Task: estimate the GLLB-SC result for Al2PAs in P3m1, no. 156.
Answer: computed E_gap 3.0 eV

Task: estimate the GFN1-xTB (tight binding) result for SnSi7Ge8 in Cm, no. 8 (ε_biax = +2.4% in the (100) plane) (remark: doubtful).
Answer: conduction-band effective mass 0.36 m_e

Q: What does LDA give for MoHfP2 in P-3m1, no. 164?
A: The DOS within ~0.2 eV of EF is 0.416 states/eV per atom and the mean magnitude of the group velocity on the Fermi surface is 3.857 10⁵ m/s.

Q: What does r²SCAN+rVV10 give for weberite-type Y3TaO7 in C2221, no. 20?
A: The hole eff. mass (directional harmonic avg.) is 1.888 m_e.

Q: What does PBEsol give for SnSi6C7 in R3m, no. 160 (+2.4% strain along [0001], no Poisson relaxation)?
A: The computed E_gap is 0.4 eV.

Task: estimate the LDA (VWN) result for Co2FeMg in Fm-3m.
Answer: DOS within ~0.2 eV of EF 0.756 states/eV per atom, mean magnitude of the group velocity on the Fermi surface 2.439 10⁵ m/s, spin polarization near EF -47.57 % and maximum atom-resolved spin moment 2.595 μB

Task: estimate the revPBE result for GeCSi2O8 in C2, no. 5.
Answer: hole eff. mass (directional harmonic avg.) 2.945 m_e

Q: What does PBEsol give for TaNbO5 in P2/m, no. 10?
A: The atomic volume is 12 A^3/atom.

Q: What does PET-OMat-S (machine-learned potential) give for MoGe in P213, no. 198?
A: The atomic volume is 16 A^3/atom.

Q: What does SevenNet-l3i5 (machine-learned potential) give for Sc2GaAlO6 in P-6m2, no. 187 (ε_biax = -1.2% in the (0001) plane)?
A: The E(ε) − E(0) is 3.014 meV atom⁻¹ and the half-trace of the in-plane stress tensor (compression negative) is -3.778 GPa.

Q: What does MACE-MPA-0 (machine-learned potential) give for In2PbHfO4 in P-3m1, no. 164?
A: The atomic volume is 23 A^3/atom.

Q: What does SevenNet-l3i5 (machine-learned potential) give for LuYTa2O8 in C2, no. 5 (with the lattice vectors of LaYTa2O8)?
A: The bulk modulus B0 is 100 GPa.

Task: estimate the r2SCAN result for Ca2NiSi2O7 in P-421m, no. 113.
Answer: maximum atom-resolved spin moment 1.640 μB

Task: estimate the r2SCAN result for BaLaAu10 in Pmmm, no. 47.
Answer: DOS within ~0.4 eV of EF 0.388 states/eV per atom

Task: estimate the PET-OMAD-S (machine-learned potential) result for rock-salt TaC.
Answer: atomic volume 11 A^3/atom
In experiments on it, the volume is 11.04 Å³/atom (diffraction).

Q: What does r2SCAN give for AlB2 in P6/mmm, no. 191?
A: The atomic volume is 8 A^3/atom.

Q: What does SevenNet-0 (machine-learned potential) give for ZnGe2O5 in P-1, no. 2 (remark: without LO-TO splitting)?
A: The ω_max(Γ) is 795 1/cm.

Task: estimate the PBE result for LiF in Fm-3m.
Answer: bulk modulus B0 64 GPa
In the lab, it shows a bulk modulus of 67.1 GPa (NaCl structure, 298 K, adiabatic).

Q: What does LDA give for MnGeSSe in Pmn21?
A: The DOS within ~0.2 eV of EF is 0.203 states/eV per atom, the spin polarization near EF is 10.09 % and the maximum atom-resolved spin moment is 4.620 μB.

Q: What does SevenNet-0 (machine-learned potential) give for CdAl2Se2Te2 in C2 (+3% biaxial strain in the (001) plane, other dimensions held)?
A: The E(ε) − E(0) is 10.30 meV atom⁻¹ and the half-trace of the in-plane stress tensor (compression negative) is 1.694 GPa.

Task: estimate the PBE+rVV10L result for FeAu4 in R-3m, no. 166.
Answer: net magnetization 0.6 μB/atom
As measured, FeAu4 (alloy, Fm-3m) has a saturation moment per atom of 0.52 μB (saturation magnetisation at 5 K).

Q: What does MACE-MPA-0 (machine-learned potential) give for CoSi in P63/mmc, no. 194?
A: The formation energy per atom is 0.1 eV atom⁻¹.
As measured, CoSi (P213) has a formation enthalpy of -100 kJ/mol (298 K).

Task: estimate the MACE-MPA-0+D3(BJ) (machine-learned potential) result for Hf2Se3Te in Pm, no. 6.
Answer: energy relative to the P21/m ordering -0.997 meV atom⁻¹

Q: What does PBEsol give for PbCd3S2Se2 in Cm, no. 8 (ε_biax = +1% in the (100) plane)?
A: The computed smallest direct gap is 1.257 eV.

Task: estimate the PBE result for Fe3PdN in Pm-3m, no. 221 (ε_biax = -2.4% in the (001) plane).
Answer: atomic volume 11 A^3/atom

Q: What does HSE06@PBE give for CaCdF4 in R-3m, no. 166 (biaxially strained by +2.25% in the (10-10) plane, cell otherwise fixed)?
A: The computed smallest direct gap is 6.401 eV.

Q: What does revTPSS give for a free-standing 2D crystal of GaS?
A: The conduction band minimum below the vacuum level is 3.8 eV.

Q: What does LDA give for NbWO4 in P-6m2, no. 187 (ε_biax = +1.5% in the (0001) plane)?
A: The DOS within ~0.2 eV of EF is 0.413 states/eV per atom.

Q: What does r2SCAN give for a free-standing 2D crystal of InS (uniaxial strain of -1.2% parallel to the shortest primitive vector)?
A: The conduction-band effective mass is 0.26 m_e.

Task: estimate the SevenNet-l3i5 (machine-learned potential) result for CdIn2GeO6 in R3, no. 146.
Answer: VRH shear modulus G 52.07 GPa, VRH Young's modulus 139.6 GPa, elastic tensor component C11 254.5 GPa, elastic tensor component C12 139.4 GPa, elastic tensor component C13 89.36 GPa and elastic tensor component C33 195.6 GPa

Q: What does PBEsol give for MgCuZn2O4 in P-42m, no. 111 (remark: doubtful: it includes the strain energy of another functional's geometry)?
A: The formation energy per atom is -1.5 eV atom⁻¹.

Task: estimate the PBEsol result for CdTaVO6 in P-1 (P-1 order with 33% unlike pairs).
Answer: ρ 6.382 g/cm^3, average nearest-neighbor distance ⟨dNN⟩ 1.837 angstrom, cell length a 5.223 angstrom, cell length b 6.945 angstrom and unit cell dimension c 7.325 angstrom